Computed values

cubic InSb (F-43m, no. 216), fixed GaSb cell
functional: DFT (PBEsol)
calculated direct gap Eg,dir: 0.759 eV
lab value: unstrained InSb (zinc blende, F-43m): band gap 0.23 eV (literature experimental data extrapolated to 0 K)

monoclinic Cr3O12W (Pm, no. 6), +3% (001) biaxial strain
functional: PBE0
calculated direct gap Eg,dir: 3.095 eV

tetragonal CaHfO2S (P4/mmm, no. 123), at a pressure of 9 GPa
functional: PBE0@PBE
calculated direct gap Eg,dir: 4.773 eV

monoclinic Al4As5Ga4P3 (Pm, no. 6), uniaxially strained by +1.6% along [010], zero transverse strain
functional: HSE06@PBE
calculated direct gap Eg,dir: 1.686 eV

CdI2, sheet, +3% biaxial strain in its plane
functional: HSE06@PBE
calculated direct gap Eg,dir: 3.625 eV

orthorhombic MoO9W2 (Cmmm, no. 65), +1.2% (001) biaxial strain
functional: HSE06@PBE
calculated direct gap Eg,dir: 2.460 eV

trigonal O12PbSb4Sr (P-31m, no. 162)
functional: HSE06@PBE
calculated direct gap Eg,dir: 4.146 eV

hexagonal Cl3La (P63/m, no. 176)
functional: HSE06 hybrid DFT
calculated direct gap Eg,dir: 5.688 eV
lab value: band gap 7.0 eV

TiGeO4 (P-421m)
functional: HSE06 hybrid DFT
calculated direct gap Eg,dir: 3.180 eV

InGa3Al2N6 (Cm), +3% biaxial strain in the (010) plane
functional: HSE06@PBE
calculated direct gap Eg,dir: 2.427 eV

monoclinic K2NbO6Ta (Pm, no. 6)
functional: DFT (PBE)
calculated direct gap Eg,dir: 2.228 eV

alpha-OSn (P4/nmm, no. 129), +3.6% biaxial (001) strain at constant perpendicular cell length
functional: DFT-LDA
calculated direct gap Eg,dir: 1.814 eV
lab value: unstrained OSn (P4/nmm): smallest direct gap 2.5 eV

monoclinic ordered MnS0.5Te0.5 (P21/m, no. 11)
functional: DFT (PBE)
remark: doubtful: the gap is so narrow that the bands may be crossed or inverted
calculated direct gap Eg,dir: 0.173 eV

orthorhombic BaO6PbSrTi (Pmm2, no. 25)
functional: DFT (PBE)
calculated direct gap Eg,dir: 1.525 eV

Al7InN4P4 (Cm), +1% biaxial strain in the (010) plane
functional: DFT (PBE)
calculated direct gap Eg,dir: 0.244 eV

monoclinic Se5Te (C2, no. 5), at a pressure of 3 GPa
functional: r2SCAN meta-GGA
calculated direct gap Eg,dir: 0.514 eV

NaLiBr2 (P4/mmm)
functional: HSE06 hybrid DFT
calculated direct gap Eg,dir: 5.755 eV

CdSeO3 (Pnma), +1.6% biaxial strain in the (010) plane
functional: DFT (PBEsol)
calculated direct gap Eg,dir: 3.366 eV

cubic AlF3, initial space group R32
functional: GW (G0W0 from PBEsol)
calculated direct gap Eg,dir: 13.06 eV
lab value: AlF3 (R-3c): band gap 11.0 eV (approximate value)

double perovskite Ba2MgWO6 (Fm-3m), -4.5% uniaxial strain along [001]
functional: PBE0@PBE
calculated direct gap Eg,dir: 5.410 eV

rhombohedral BiFeO3 (R3c)
functional: HSE06 hybrid DFT
calculated direct gap Eg,dir: 3.202 eV
highest spin magnetic moment among all atomic sites: 4.131 μB
lab value: ordered moment 4.11 μB (rhombohedrally distorted perovskite, single crystal, for Fe)

tetragonal HfO3Pb (P4mm, no. 99)
functional: HSE06 hybrid DFT
calculated direct gap Eg,dir: 3.713 eV
lab value: HfO3Pb (perovskite, Pbam): band gap 3.4 eV (optical measurement)

Mg2SnSiN4 (I-4), +3% biaxial strain in the (100) plane
functional: HSE06@PBE
calculated direct gap Eg,dir: 3.342 eV

Rh2O3(II)-type Ga2O3
functional: DFT (PBEsol)
calculated direct gap Eg,dir: 2.570 eV
lab value: Ga2O3 (β, C2/m): smallest direct gap 4.9 eV (ARPES)

hexagonal AlGaIn2O6 (P-6m2, no. 187)
functional: HSE06@PBE
calculated direct gap Eg,dir: 3.500 eV

Cd3ZnSe4 (Cm), -2% biaxial strain in the (010) plane
functional: DFT (PBE)
calculated direct gap Eg,dir: 0.779 eV

zincblende CdTe, [110] axis strained uniaxially by -2.4%
functional: r2SCAN meta-GGA
calculated direct gap Eg,dir: 1.076 eV
lab value: unstrained CdTe (zinc blende, F-43m): band gap 1.5 eV

Ta2O5 (Pbam), +2.25% shear strain between [010] and [100]
functional: DFT (PBE)
calculated direct gap Eg,dir: 2.989 eV
lab value: unstrained Ta2O5 (Amm2): band gap 4.0 eV (powder, diffuse reflectance)

orthorhombic ordered Si0.5Ge0.5 (Imm2, no. 44)
functional: HSE06@PBE
calculated direct gap Eg,dir: 1.695 eV

γ-BrCu
functional: PBE0
calculated direct gap Eg,dir: 2.388 eV
lab value: band gap 2.91 eV (zinc blende, 300 K)

Cd3STe2 (I-4m2), -1% biaxial strain in the (100) plane
functional: r2SCAN meta-GGA
calculated direct gap Eg,dir: 0.985 eV

monoclinic ordered GeS0.5Te0.5 (Cm, no. 8)
functional: GW (G0W0 from PBE)
calculated direct gap Eg,dir: 0.789 eV